Calculated properties

When Sc2TiN3 in P-3m1 (spin-orbit: if heavy) is calculated with phonons alone in r²SCAN, at 300 K, the intrinsic (phonon-limited) resistivity ρ at 300 K is 22.67 uOhm cm and the electronic mean free path ℓ at T = 300 K from r²SCAN, with any spin–orbit coupling correction included is 7.3 nm.
We ran phonons alone in r²SCAN, at 300 K on Sc3MgRh4 in Im-3m (spin-orbit: if heavy) and found that its intrinsic (phonon-limited) resistivity ρ at 300 K is 4.99 uOhm cm and its electron mean free path at 300 K is 31.7 nm.
When nickel (Ni) in Fm-3m is calculated with phonons alone in PBEsol, with the spins held in order, at 300 K, the intrinsic (phonon-limited) resistivity ρ at 300 K is 1.68 uOhm cm and the electron mean free path due to electron-phonon scattering at 300 K is 70.7 nm. Measurements on it find a resistivity of 6.84 μΩ cm (fcc, 273 to 298 K).
When Sc3SiSe2 in C2/m (spin-orbit: if heavy) is calculated with phonons alone in r²SCAN, at 300 K, the intrinsic (phonon-limited) resistivity ρ at 300 K is 19.47 uOhm cm and the electronic mean free path ℓ at T = 300 K from r²SCAN, with any spin–orbit coupling correction included is 10.5 nm.
When L12-ordered NiPt3 is calculated with phonons alone in PBEsol, with the spins held in order, at 300 K, the intrinsic (phonon-limited) resistivity ρ at 300 K is 10.77 uOhm cm and the electron mean free path due to electron-phonon scattering at 300 K is 5.4 nm.
When Sr4Zn3Ge in Amm2 (spin-orbit: if heavy) is calculated with phonons alone in r²SCAN, at 300 K, the intrinsic (phonon-limited) resistivity ρ at 300 K is 73.16 uOhm cm and the electronic mean free path ℓ at T = 300 K from r²SCAN, with any spin–orbit coupling correction included is 5.0 nm.
We ran the Boltzmann equation for a metal (on r²SCAN's electron-phonon coupling, with PBEsol's spin-orbit correction) on Ta4NiGa in I422 (spin-orbit: if heavy) and found that its intrinsic (phonon-limited) resistivity ρ at 300 K is 69.76 uOhm cm, its ρph(300 K) along the best-conducting direction (r2SCAN, SOC-corrected where applicable) is 67.07 uOhm cm, its resistivity anisotropy ρ_max/ρ_min (r2SCAN, with any spin-orbit correction) is 1.06, its electronic mean free path ℓ at T = 300 K from r²SCAN, with any spin–orbit coupling correction included is 2.3 nm, its Drude relaxation time at 300 K (r2SCAN, with any spin-orbit correction) is 7.7 fs and its line resistivity at 8 nm linewidth and 300 K (square cross-section, r2SCAN with any spin-orbit coupling correction) is 82.9 uOhm cm.
When HfFeCo4 in F-43m is calculated with phonons alone in PBEsol, with the spins held in order, at 300 K, the intrinsic (phonon-limited) resistivity ρ at 300 K is 26.62 uOhm cm and the electron mean free path due to electron-phonon scattering at 300 K is 11.0 nm.
When Sc3NbPd12 in Im-3m (spin-orbit: if heavy) is calculated with phonons alone in r²SCAN, at 300 K, the intrinsic (phonon-limited) resistivity ρ at 300 K is 11.39 uOhm cm and the electronic mean free path ℓ at T = 300 K from r²SCAN, with any spin–orbit coupling correction included is 32.9 nm.
When Zr8C3O2 in R-3m (spin-orbit: if heavy) is calculated with phonons alone in r²SCAN, at 300 K, the intrinsic (phonon-limited) resistivity ρ at 300 K is 28.53 uOhm cm and the electronic mean free path ℓ at T = 300 K from r²SCAN, with any spin–orbit coupling correction included is 6.4 nm.
When Sr3ZnIn in P2_1/m (spin-orbit: if heavy) is calculated with phonons alone in r²SCAN, at 300 K, the intrinsic (phonon-limited) resistivity ρ at 300 K is 89.71 uOhm cm and the electronic mean free path ℓ at T = 300 K from r²SCAN, with any spin–orbit coupling correction included is 3.7 nm.
When Zr3N in P6_322 (spin-orbit: if heavy) is calculated with phonons alone in r²SCAN, at 300 K, the intrinsic (phonon-limited) resistivity ρ at 300 K is 56.20 uOhm cm and the electronic mean free path ℓ at T = 300 K from r²SCAN, with any spin–orbit coupling correction included is 7.0 nm.
We ran phonons alone in r²SCAN, at 300 K on Sc4PdZn3 in Im-3m (spin-orbit: if heavy) and found that its intrinsic (phonon-limited) resistivity ρ at 300 K is 39.01 uOhm cm and its electronic mean free path ℓ at T = 300 K from r²SCAN, with any spin–orbit coupling correction included is 4.3 nm.
When Nb2Zn3Al in P63/mmc (spin-orbit: if heavy) is calculated with phonons alone in r²SCAN, at 300 K, the intrinsic (phonon-limited) resistivity ρ at 300 K is 23.61 uOhm cm and the electron mean free path at 300 K is 8.2 nm.
When Sc5SbSe5 in Cm (spin-orbit: if heavy) is calculated with the Boltzmann equation for a metal (on r²SCAN's electron-phonon coupling, with PBEsol's spin-orbit correction), the intrinsic (phonon-limited) resistivity ρ at 300 K is 33.74 uOhm cm, the ρph(300 K) along the best-conducting direction (r2SCAN, SOC-corrected where applicable) is 31.26 uOhm cm, the resistivity anisotropy ρ_max/ρ_min (r2SCAN, with any spin-orbit correction) is 1.14, the electronic mean free path ℓ at T = 300 K from r²SCAN, with any spin–orbit coupling correction included is 6.4 nm, the Drude relaxation time at 300 K (r2SCAN, with any spin-orbit correction) is 11.9 fs and the line resistivity at 8 nm linewidth and 300 K (square cross-section, r2SCAN with any spin-orbit coupling correction) is 59.3 uOhm cm.
We ran phonons alone in PBEsol, with the spins held in order, at 300 K on full-Heusler Co2FeGa and found that its intrinsic (phonon-limited) resistivity ρ at 300 K is 6.09 uOhm cm and its electron mean free path due to electron-phonon scattering at 300 K is 22.1 nm. When it is measured, the resistivity is 20 μΩ cm (polycrystal, 295 K, DC four-terminal).
We ran phonons alone in r²SCAN, at 300 K on LaPd3S4 in Pm-3n (spin-orbit: if heavy) and found that its intrinsic (phonon-limited) resistivity ρ at 300 K is 79.04 uOhm cm and its electronic mean free path ℓ at T = 300 K from r²SCAN, with any spin–orbit coupling correction included is 4.9 nm.
We ran phonons alone in r²SCAN, at 300 K on MgSc2S3 in C2/m (spin-orbit: if heavy) and found that its intrinsic (phonon-limited) resistivity ρ at 300 K is 49.77 uOhm cm and its electronic mean free path ℓ at T = 300 K from r²SCAN, with any spin–orbit coupling correction included is 3.4 nm.
When HfZr3N4 in R-3m (spin-orbit: if heavy) is calculated with the Boltzmann equation for a metal (on r²SCAN's electron-phonon coupling, with PBEsol's spin-orbit correction), the intrinsic (phonon-limited) resistivity ρ at 300 K is 17.46 uOhm cm, the ρph(300 K) along the best-conducting direction (r2SCAN, SOC-corrected where applicable) is 16.77 uOhm cm, the resistivity anisotropy ρ_max/ρ_min (r2SCAN, with any spin-orbit correction) is 1.14, the electronic mean free path ℓ at T = 300 K from r²SCAN, with any spin–orbit coupling correction included is 4.6 nm, the Drude relaxation time at 300 K (r2SCAN, with any spin-orbit correction) is 4.4 fs and the line resistivity at 8 nm linewidth and 300 K (square cross-section, r2SCAN with any spin-orbit coupling correction) is 25.6 uOhm cm.
We ran phonons alone in r²SCAN, at 300 K on L10 NiZn (spin-orbit: if heavy) and found that its intrinsic (phonon-limited) resistivity ρ at 300 K is 3.73 uOhm cm and its electronic mean free path ℓ at T = 300 K from r²SCAN, with any spin–orbit coupling correction included is 28.6 nm.
When YRhGa3Ge in Cmcm (spin-orbit: if heavy) is calculated with phonons alone in r²SCAN, at 300 K, the intrinsic (phonon-limited) resistivity ρ at 300 K is 27.55 uOhm cm and the electronic mean free path ℓ at T = 300 K from r²SCAN, with any spin–orbit coupling correction included is 7.3 nm.
When Ta5W2 in I4/mmm (spin-orbit: if heavy) is calculated with the Boltzmann equation for a metal (on r²SCAN's electron-phonon coupling, with PBEsol's spin-orbit correction), the intrinsic (phonon-limited) resistivity ρ at 300 K is 14.85 uOhm cm, the ρph(300 K) along the best-conducting direction (r2SCAN, SOC-corrected where applicable) is 13.16 uOhm cm, the resistivity anisotropy ρ_max/ρ_min (r2SCAN, with any spin-orbit correction) is 1.52, the electron mean free path at 300 K is 4.8 nm, the Drude relaxation time at 300 K (r2SCAN, with any spin-orbit correction) is 6.9 fs and the line resistivity at 8 nm linewidth and 300 K (square cross-section, r2SCAN with any spin-orbit coupling correction) is 20.1 uOhm cm.
When Hf4N3 in R-3m (spin-orbit: if heavy) is calculated with the Boltzmann equation for a metal (on r²SCAN's electron-phonon coupling, with PBEsol's spin-orbit correction), the intrinsic (phonon-limited) resistivity ρ at 300 K is 35.98 uOhm cm, the ρph(300 K) along the best-conducting direction (r2SCAN, SOC-corrected where applicable) is 28.17 uOhm cm, the resistivity anisotropy ρ_max/ρ_min (r2SCAN, with any spin-orbit correction) is 1.48, the electronic mean free path ℓ at T = 300 K from r²SCAN, with any spin–orbit coupling correction included is 4.6 nm, the Drude relaxation time at 300 K (r2SCAN, with any spin-orbit correction) is 7.8 fs and the line resistivity at 8 nm linewidth and 300 K (square cross-section, r2SCAN with any spin-orbit coupling correction) is 44.4 uOhm cm.
When Y2PPo in I4_1/amd (spin-orbit: if heavy) is calculated with the Boltzmann equation for a metal (on r²SCAN's electron-phonon coupling, with PBEsol's spin-orbit correction), the intrinsic (phonon-limited) resistivity ρ at 300 K is 47.03 uOhm cm, the ρph(300 K) along the best-conducting direction (r2SCAN, SOC-corrected where applicable) is 41.65 uOhm cm, the resistivity anisotropy ρ_max/ρ_min (r2SCAN, with any spin-orbit correction) is 1.52, the electronic mean free path ℓ at T = 300 K from r²SCAN, with any spin–orbit coupling correction included is 5.0 nm, the Drude relaxation time at 300 K (r2SCAN, with any spin-orbit correction) is 7.3 fs and the line resistivity at 8 nm linewidth and 300 K (square cross-section, r2SCAN with any spin-orbit coupling correction) is 56.3 uOhm cm.